Calculations on Ca3GaAs3 in Pnma with DFT (r2SCAN) yield an E_form of -1.20 eV/atom.
Calculations on Zr6MnZn5 in #123 with DFT (r2SCAN) yield an E_form of -0.26 eV/atom.
With r2SCAN+rVV10, we obtain for Tl3VSe4 in I-43m an E_form of -0.64 eV/atom.
Calculations on SrNi5P2 in C2/m with DFT (r2SCAN) yield an E_form of -0.55 eV/atom.
With DFT (r2SCAN), we obtain for Y6O in #62 an E_form of -0.86 eV/atom.
With r2SCAN+rVV10, we obtain for K4BeP2 in #166 an E_form of -0.51 eV/atom.
Calculations on AgMgGaSe3 in #9 with DFT (r2SCAN) yield an E_form of -0.83 eV/atom.
Calculations on Sc2Pd3Ga in #164 with DFT (r2SCAN) yield an E_form of -0.87 eV/atom.
With DFT (r2SCAN), we obtain for AuInO2 in #194 an E_form of -1.17 eV/atom.
Calculations on La2NiSb in #62 with DFT (r2SCAN) yield an E_form of -0.92 eV/atom.
Calculations on tetragonal PbTeO3 with DFT (r2SCAN) yield an E_form of -1.22 eV/atom.
With DFT (r2SCAN), we obtain for BaSn2P2 in #166 an E_form of -0.59 eV/atom.
With r2SCAN+rVV10, we obtain for Ta4N5 in #87 an E_form of -1.34 eV/atom.
Calculations on LiCd3 in P63/mmc with DFT (r2SCAN) yield an E_form of -0.19 eV/atom.
With DFT (LDA), we obtain for NiAs-type TiS an E_form of -1.67 eV/atom. Experiment gives it a formation enthalpy of -271.96 kJ/mol (NiAs type, 298 K).
Calculations on RbW2O6 in #160 with hybrid DFT (HSE06) yield an E_form of -2.11 eV/atom.
With DFT (r2SCAN), we obtain for Tm4ZrN5 in #12 an E_form of -2.12 eV/atom.
With DFT (r2SCAN), we obtain for ScAu2Al in #225 an E_form of -0.73 eV/atom.
With HSE06+D3, we obtain for SmPdH3 in Cmcm an E_form of -0.65 eV/atom.
Calculations on SrPdPb in Pnma with DFT (r2SCAN) yield an E_form of -0.68 eV/atom.
Calculations on Ba2HgS3 in Pnma with r2SCAN+rVV10 yield an E_form of -1.76 eV/atom.
Calculations on Ca2PtIrO6 in #12 with DFT (r2SCAN) yield an E_form of -1.86 eV/atom.
Calculations on Y2AuSi3 in #70 with DFT (r2SCAN) yield an E_form of -0.85 eV/atom.
With hybrid DFT (HSE06), we obtain for YbCuW2O8 in #13 an E_form of -2.22 eV/atom.
With DFT (r2SCAN), we obtain for InTe2 in #63 an E_form of -0.29 eV/atom.
Calculations on LiMg3Pb2 in #224 with DFT (r2SCAN) yield an E_form of -0.18 eV/atom.
With r2SCANh, we obtain for HgSn(BO3)2 in #148 an E_form of -1.94 eV/atom.
Calculations on KBaGdMo3O12 in C2 with r2SCAN+U yield an E_form of -2.57 eV/atom.
With HSEsol, we obtain for Al4SnS8 in R3m an E_form of -1.04 eV/atom.
Calculations on AlB2-type CaGa2 in P6/mmm with DFT (r2SCAN) yield an E_form of -0.58 eV/atom. In the lab, CaGa2 (P63/mmc) shows a formation enthalpy of -116 kJ/mol (give or take 0.05, at 298 K, by liquid-gallium solution calorimetry).
With DFT (r2SCAN), we obtain for K3PS4 in #62 an E_form of -1.19 eV/atom.
Calculations on Hf3TiSn4O12 in Pm with hybrid DFT (HSE06) yield an E_form of -2.48 eV/atom.